Computed values

* wurtzite silicon carbide: PBEsol volume 10.4 Å³ per atom [lab value: volume = 10.34 Å³/atom (diffraction)]